{"compound": "Mo4S3Se2Te3", "space_group": "P3m1", "system": "Re substituting for Mo (site 2 of 4), 1 in 12", "method": "MACE-MPA-0+D3(BJ) (machine-learned potential)", "energy of substitution [eV]": 1.38}
{"compound": "C14 Laves phase Mg2Ba(10-10) surface", "system": "slab thickness = 17.0 Å", "method": "DFT (PBEsol)", "surface formation energy [J/m2]": 0.52}
{"compound": "In2Te3", "space_group": "R-3m, no. 166", "system": "two-dimensional crystal, 1 ML", "method": "DFT-LDA", "remark": "doubtful: it includes the strain energy of another functional's geometry", "formation energy per atom [eV atom⁻¹]": -0.17}
{"compound": "PbAlY2Si2", "space_group": "P-1, no. 2", "method": "DFT (PBEsol)", "electronic density of states near the Fermi level (within about 0.4 eV) [states/eV per atom]": 0.435}
{"compound": "CoFeB", "space_group": "Fmmm, no. 69", "system": "C atom occupying a B lattice site, 12.5% C doping", "method": "DFT (PBE)", "lattice parameter a [Å]": 4.218, "unit cell dimension b [Å]": 7.008, "unit-cell parameter c [Å]": 7.168, "mean distance between the dopant and its 10 nearest neighbours [Å]": 2.141, "volumetric strain based on volume per atom [%]": -0.085}
{"compound": "Sc3C2F", "space_group": "P-3m1", "system": "(11-20) surface, 5.0 Å film", "method": "DFT (PBEsol)", "surface formation energy [J/m2]": 2.38}
{"compound": "α-ZrSi", "space_group": "Pnma", "system": "(010) surface, 9.4 Å film", "method": "DFT (PBEsol)", "surface formation energy [J/m2]": 2.04}
{"compound": "Sn3GeS4Se4", "system": "two-dimensional crystal", "method": "revPBE", "computed band gap [eV]": 0.67}
{"compound": "RuZrCaSrO6", "space_group": "I-4, no. 82", "method": "SevenNet-0 (machine-learned potential)", "volume per atom [Å3/atom]": 13.1}
{"compound": "marcasite-type RuAs2", "method": "DFT (PBE)", "computed lowest direct band-gap energy E_dir [eV]": 0.759}
{"compound": "CsCNS", "space_group": "Pnma", "system": "B substituting for C, 1 in 8", "method": "r2SCAN meta-GGA", "lattice parameter a [Å]": 8.068, "unit cell dimension b [Å]": 6.307, "unit-cell parameter c [Å]": 8.418, "mean nearest-neighbor distance dNN of the dopant site [Å]": 1.319, "volumetric strain based on volume per atom [%]": 0.251}
{"compound": "YIn3", "system": "(111) film, about 11 Å thick", "method": "DFT (PBEsol)", "WF [eV]": 4.01}
{"compound": "α-quartz SiO2(0001) surface", "space_group": "P3221, no. 154", "system": "slab thickness = 5.5 Å", "method": "HSE06@PBE", "IP [eV]": 9.67, "expt.": "SiO2 (amorphous): ionisation energy = 9.4 eV"}
{"compound": "Bi8O8TeSe3", "space_group": "C2/m", "method": "SevenNet-l3i5 (machine-learned potential)", "volume per atom [Å3/atom]": 19.5}
{"compound": "antifluorite Mg2Ge(111) surface", "space_group": "Fm-3m, no. 225", "system": "slab thickness = 3.7 Å", "method": "HSE06@PBE", "IP [eV]": 3.78}
{"compound": "Pb3S2Se(110) surface", "space_group": "I4/mmm, no. 139", "system": "slab thickness = 9.0 Å", "method": "DFT (PBEsol)", "average distance from each atom to its closest neighbor [Å]": 2.882, "film thickness (nucleus to nucleus) [Å]": 5.952, "shortest nearest-neighbor distance [Å]": 2.828}
{"compound": "rock-salt PbSe", "space_group": "Fm-3m", "system": "(001) surface, 15.5 Å film", "method": "DFT (PBEsol)", "IP [eV]": 4.42}
{"compound": "Zn6S5Se", "space_group": "P1", "system": "neutral Zn vacancy (site 4 of 6), 24-atom cell", "method": "DFT-LDA", "remark": "doubtful", "total spin magnetic moment of the cell [μB]": 0.440, "maximum local spin moment [μB]": 0.090}
{"compound": "CaZn2As2", "space_group": "P-3m1", "system": "(10-11) surface, 12.9 Å film", "method": "HSE06@PBE", "EA [eV]": 3.59}
{"compound": "Zn3CdMg2O6", "space_group": "R3, no. 146", "method": "r2SCAN meta-GGA", "me* [m_e]": 0.25}
{"compound": "ZrHf3N2", "space_group": "Amm2, no. 38", "method": "DFT (PBE)", "lattice parameter a [Å]": 3.268, "unit cell dimension b [Å]": 7.551, "unit-cell parameter c [Å]": 7.618, "density [g/cm3]": 11.57, "average distance from each atom to its closest neighbor [Å]": 2.239, "Zr–neighbour distance averaged over the 3 closest atoms [Å]": 2.278}
{"compound": "matlockite-type BaFCl", "system": "neutral F vacancy, 24-atom supercell, elemental reference states", "method": "DFT (PBE)", "remark": "doubtful: it includes the strain energy of another functional's geometry", "E_f [eV]": 6.93}
{"compound": "chalcopyrite GaCuSe2", "method": "PET-OMat-S (machine-learned potential)", "volume per atom [Å3/atom]": 22.6, "expt.": "volume = 21.76 Å³/atom (293 K, diffraction)"}
{"compound": "B20 MnSi(001) surface", "space_group": "P213, no. 198", "system": "slab thickness = 6.7 Å", "method": "DFT (PBEsol)", "electronic density of states near the Fermi level (within about 0.2 eV) [states/eV per atom]": 0.606, "spin polarisation near the Fermi level [%]": -35.76, "maximum local spin moment [μB]": 2.576}
{"compound": "InSc2Y2N5", "space_group": "I4/mmm, no. 139", "system": "C atom occupying a N lattice site (next to 1 In, 4 Sc and 1 Y), 10% C doping", "method": "DFT (PBEsol)", "remark": "doubtful: the moment doesn't fit the electron count, so bands are partly filled on this k-mesh", "total spin magnetic moment of the cell [μB]": 0.664, "maximum local spin moment [μB]": 0.139}
{"compound": "SrPbTi2O6", "space_group": "I4mm", "system": "Nb substituting for Ti, 1 in 6", "method": "DFT (PBE)", "remark": "doubtful", "energy of substitution [eV]": 1.27}
{"compound": "CdHgSSe", "space_group": "P3m1", "method": "DFT (PBE)", "volume per atom [Å3/atom]": 28.3}
{"compound": "Al2GaLi3O6(100) surface", "space_group": "C2/m, no. 12", "system": "slab thickness = 4.3 Å", "method": "revPBE", "IP [eV]": 4.38}
{"compound": "LiBeAs", "space_group": "P4/nmm", "system": "neutral H interstitial, 48-atom cell", "method": "AM05", "computed width of the largest electronic gap close to EF [eV]": 1.013, "computed E_gap (HOMO-LUMO) [eV]": 0.000}
{"compound": "SnNbS2Se2", "space_group": "Cm, no. 8", "method": "DFT-LDA", "electronic density of states near the Fermi level (within about 0.2 eV) [states/eV per atom]": 0.395}
{"compound": "Bi2Te3", "space_group": "R-3m", "system": "sheet, 2 layers", "method": "PBEsol+D3(BJ)", "cleavage energy Ecl [J/m2]": 0.82}
{"compound": "MgSeO4", "space_group": "Cmcm", "method": "DFT (PBE)", "volume per atom [Å3/atom]": 12.8}